Computed values

formula & symmetry & theory & result & expt. \\
\hline
thorium titanium fluoride (ThTiF$_{8}$) & #6 & r2SCAN+rVV10 & rigidity modulus 21 GPa; Young's modulus of elasticity 52 GPa & - \\
Li3TaO4 & P2/c & HSE06 & theoretical VBM–CBM gap 6.17 eV & Li3TaO4 (alloy, Fm-3m): band gap 4.65 eV \\